Computed values

| compound | symmetry | case | functional | remark | result | lab value |
|---|---|---|---|---|---|---|
| GePb5C2 | Pmm2 | - | SCAN+rVV10 | doubtful | density of states within about 0.2 eV of the Fermi level 0.310 states/eV per atom | - |
| Ca2AuCu | Fm-3m | - | HSE06 | - | elastic constant C44 19.00 GPa; Poisson's ratio (Hill average) 0.309; longitudinal speed of sound in a polycrystal 3.342 km/s; transverse speed of sound in a polycrystal 1.758 km/s; elastic Debye temperature 203.2 K | - |
| Pd5SeZn | P4/mmm | - | AM05 | - | density of states within about 0.2 eV of the Fermi level 0.255 states/eV per atom | - |
| GaAl3As3Sb | P3m1 | -1.2% biaxial strain in the (0001) plane | LDA | doubtful: the gap is so narrow that the bands may be crossed or inverted | calculated smallest direct gap 0.108 eV | - |
| Al2GaO6Sc | R3m | - | evGW@r2SCAN | - | calculated smallest direct gap 6.073 eV | - |
| WZnAl2 | I-4m2 | at 10 GPa | HISS | without LO-TO splitting | highest zone-center phonon 403 cm-1 | - |
| Al2InPd9 | Immm | - | r2SCAN | - | volume 15 Å³/atom | - |
| ordered Sr1.75Ca0.25As | R3m | - | r2SCAN | - | volume 44 Å³/atom | - |
| Hf2Si3C5 | Imm2 | - | PBEsol | - | volume 11 Å³/atom | - |
| ordered NbS0.75Se1.25 | P3m1 | under uniaxial strain of -2.4% in the [1-100] direction | HSE06+D3(BJ) | - | density of states within about 0.4 eV of the Fermi level 0.593 states/eV per atom; energy relative to the unstrained cell 5.880 meV/atom; uniaxial stress, positive in tension -4.005 GPa | - |
| O3SbSr | R-3 | - | BEEF-vdW | - | formation energy -2.1 eV/atom | - |
| Co3Mg4PtSb4 | P-43m | - | PBEsol | - | volume 19 Å³/atom | - |
| B2 AlRu | Pm-3m | - | TM | - | volume 13 Å³/atom | volume 13.39 Å³/atom (diffraction) |
| BiFS | P63mc | - | optPBE-vdW | - | volume 22 Å³/atom | - |
| AgIn2PSe2 | I-4m2 | biaxially strained by +0.5% in the (001) plane | optPBE-vdW | - | lowest optical phonon at the zone centre (negative if imaginary) 26.20 cm⁻¹ | - |
| Nb3Ru | Immm | - | MS-PBEl | - | formation energy -0.2 eV/atom | - |
| Fe3N2 | I4/mmm | under uniaxial strain of +1.5% in the [100] direction | LDA (VWN) | not the ground state | density of states within about 0.4 eV of the Fermi level 1.252 states/eV per atom; largest spin moment on one atom 2.313 μB | - |
| Al3Nb5 | Cmmm | using the Nb5In3 cell parameters | PBEsol | - | lowest optical phonon at the zone centre (negative if imaginary) 124.1 cm⁻¹ | - |
| CuPd2Sc | P4/mmm | - | BEEF-vdW | - | volume 16 Å³/atom | - |
| BeCdSSe | Cm | - | PBEsol | - | static dielectric constant 10 | - |
| Au2Cs3P2Rb | Pm | - | PBEsol | - | electron effective mass 0.38 m_e | - |
| AsLa2Te | R-3m | - | PBEsol | - | resistivity at 300 K 25 μΩ cm | - |
| CoBiS | Pmn21 | - | HSEsol | - | volume 17 Å³/atom | - |
| Al3As3GaP | R3m | - | r2SCAN | - | formation energy -0.6 eV/atom | - |
| Pd5TiZn | P4/mmm | - | r2SCAN | - | density of states within about 0.2 eV of the Fermi level 0.623 states/eV per atom | - |
| Be2MgS4Zn | P-42m | biaxially strained by +1% in the (001) plane | SevenNet-0 (machine-learned potential) | without LO-TO splitting | highest zone-center phonon 523 cm-1 | - |
| MgInBr2Cl | P4/mmm | - | LAK | - | electron effective mass 0.35 m_e | - |
| VSi | P213 | - | LDA | - | volume 13 Å³/atom | - |
| monoclinic GaTe | - | - | rVV10 | - | formation energy -0.3 eV/atom | formation enthalpy -78 kJ/mol (298 K, calorimetry) |
| Ir3Ti4W | I4/mmm | - | WC | - | density of states within about 0.2 eV of the Fermi level 0.553 states/eV per atom | - |
| BrH2I3Tl2 | Fmm2 | biaxially strained by +1% in the (001) plane | PBEsol | - | lowest optical phonon at the zone centre (negative if imaginary) 19.04 cm⁻¹ | - |
| Mg3S2Se3TeZn3 | Cm | - | r2SCAN | - | mean distance from Te to its 4 nearest neighbours 2.630 Å; mean distance from Se to its 4 nearest neighbours 2.539 Å | - |